Computed values

Task: estimate the r2SCAN+U result for KO₆OsSrTi in P4/nmm, tetragonal.
Answer: V/N 12.0 Å3/atom

Q: What does r2SCAN meta-GGA give for Sc2OsIr in Fm-3m?
A: The V/N is 16.4 Å3/atom.

Task: estimate the r2SCAN meta-GGA result for BaB2O4 in Aea2.
Answer: V/N 14.1 Å3/atom
When BaB2O4 (R3c) is measured, the volume is 13.73 Å³/atom (293 K, diffraction).

Q: What does r2SCAN+rVV10 give for Gd4C2OF2 in P-3m1?
A: The V/N is 16.0 Å3/atom.